Computed values

Crystal; Space group; System; experiment; Theory; Remark; Highest-frequency Γ mode without LO–TO splitting [cm^-1]
Ba2LaTaO6; C2/m; -3% biaxial strain in the (001) plane, other dimensions held; -; DFT-PBEsol; without LO-TO splitting; 818
rhombohedral Sn4Se3Te; R-3m; -0.75% biaxial strain in the (0001) plane; -; DFT-r2SCAN; without LO-TO splitting; 156
tetragonal CaTiV2O8; I-4m2; on the lattice of CaZrV2O8; -; DFT-PBEsol; without LO-TO splitting; 873
tetragonal NaLiCuPS4; I-4; +1.6% biaxial strain in the (001) plane; -; DFT-PBEsol; without LO-TO splitting; 515
rhombohedral vanadium trioxide; -; -2% biaxial strain in the (10-10) plane; -; DFT-PBEsol; without LO-TO splitting; 658
rhombohedral ZnIn4P4Se; R3m; -; -; DFT-r2SCAN; without LO-TO splitting; 355
WO3; Pbcn; -; -; DFT-HSE06; without LO-TO splitting; 1113
orthorhombic Sb2Se3; Pnma; -2% biaxial strain in the (100) plane; Sb2Se3 (Pnma): highest zone-centre phonon = 213 cm⁻¹ (at 300 K, by Raman spectroscopy, on a single crystal); HSE06+D3; without LO-TO splitting; 242